Simulation summary

crystal, symmetry, system, theory, average volume per atom [Å^3/atom], experiment
MgScWO4, Imma, -, HISS, 11.2, -
tetragonal Mg4PdAl, I422, -, HSE12s+SOC, 19.7, -
hexagonal hafnium diboride, -, uniaxially strained by +3% along [11-20], rev-vdW-DF2, 10.1, unstrained HfB2 (P6/mmm): volume = 9.90 Å³/atom (diffraction)
cubic ScRuRhGa, F-43m, -, PBEsol, 14.6, -
orthorhombic Ta7Mo, Cmmm, -2.4% equibiaxial strain in (010), PET-OMat-S (machine-learned potential), 17.6, -
trigonal selenium, -, uniaxially strained by +1% along [0001], HSE06+D3(BJ), 25.1, unstrained Se (P3121): volume = 27.26 Å³/atom (diffraction)
tetragonal Hg2SnPbAs4, I-42m, -, TM, 28.9, -
hexagonal RbAgS, P-6m2, -, LDA, 24.9, -
Sn2GeSi, I-42d, -, vdW-DF-cx, 28.2, -
monoclinic SrGaH5, P21, -, LDA, 10.9, -
rhombohedral SrNiH6, R-3m, -, r2SCAN, 9.4, -
trigonal In4NAs3, P3m1, 6 GPa, TM, 22.8, -
orthorhombic ScTiIn, Cmcm, -, PBEsol, 20.2, -
Sc3As2Se, Immm, -, PET-OMAD-S (machine-learned potential), 19.8, -
tetragonal SrRuNiSi2, I-4m2, -, PBEsol, 16.8, -
tetragonal Al4AsSb3, P-4m2, uniaxially strained by +1% along [100], TPSS, 28.3, -